DFT results

HSE06@PBE predicts that Ge₅N₈Si (Pm) has a calculated bandgap of 3.74 eV.

mBJ predicts that GaO₃Sc (R3c) has a calculated bandgap of 5.95 eV.

PBE0@PBE predicts that NbO₆Rb₂Ta (Pm) (at the lattice parameters of K₂TaNbO₆) has a calculated bandgap of 4.47 eV.

HSE06@PBE gives PdZnP4 (Pc) (-3% uniaxial strain along [001]) a calculated bandgap of 0.85 eV.

PBE+SOC predicts that Cu₃GaNi₃Ta (Pmmm) (-2.4% axial strain along [100] at fixed cross-section) has a calculated bandgap of 0.00 eV.

GGA-PBEsol predicts that AlGa₅N₆ (Cm) has a calculated bandgap of 2.10 eV.

GGA-PBE gives Co₃Cu₂ (P3̄m1) a calculated bandgap of 0.00 eV.

GGA-PBEsol predicts that CuPt-ordered GaAlAs2 (R3m) has a calculated bandgap of 0.81 eV.

PBE0@PBE gives AlGa₃N₄ (Cm) (+1% (001) biaxial strain) a calculated bandgap of 3.83 eV. When AlGa3N4 (alloy, P63mc) is measured, the band gap is 3.95 eV (film, 106 nm, 300 K, spectroscopic ellipsometry).

r2SCAN+rVV10 predicts that Hf₃S₈Zr (P3̄m1) (at the lattice parameters of Hf₃TiS₈) has a calculated bandgap of 1.06 eV.

rev-vdW-DF2 gives IInPSc (P4mm) a calculated bandgap of 0.00 eV.

mBJ predicts that HfZrO₄ (hafnium zirconate) (Cmmm) has a calculated bandgap of 4.66 eV.

PW91 predicts that VMo7N8 (P3m1) has a calculated bandgap of 0.00 eV.

GGA-PBE predicts that MgS (magnesium monosulfide) (P6₃mc) has a calculated bandgap of 3.46 eV.

r2SCAN+rVV10 predicts that AuInSn₂ (P6̄m2) has a calculated bandgap of 0.00 eV.

GGA-PBEsol predicts that NbO₅V (Cm) (-2.4% (001) biaxial strain) has a calculated bandgap of 1.71 eV.

rev-vdW-DF2 gives MoNbS₄ (P6̄m2) (+2.4% (0001) biaxial strain) a calculated bandgap of 0.00 eV.

revPBE predicts that a two-dimensional structure of SSeTi has a calculated bandgap of 0.63 eV.

GGA-PBE predicts that KO₂Y (P6₃/mmc) (under 1.5 GPa pressure) has a calculated bandgap of 1.17 eV.

GGA-PBEsol predicts that Zn2SSe (P3m1) (-1.2% biaxial strain in the (0001) plane) has a calculated bandgap of 1.39 eV.

HSE06@PBE predicts that Ta₂O₅ (ditantalum pentoxide) (Pmm2) has a calculated bandgap of 3.92 eV. When Ta2O5 (phase not stated) is measured, the band gap is 4.0 eV.

B3PW91 predicts that wurtzite boron nitride (under biaxial strain of -2.25% in the (0001) plane, other dimensions fixed) has a calculated bandgap of 6.83 eV. Experimentally, unstrained BN (hexagonal, P63/mmc) has a band gap of 6.0 eV (direct).

GGA-PBE gives In3GaN4 (C2/m) (+0.8% biaxial strain in the (001) plane) a calculated bandgap of 0.20 eV.

GLLB-SC predicts that CdF₄Zn (Cmmm) (under 9 GPa pressure) has a calculated bandgap of 5.97 eV.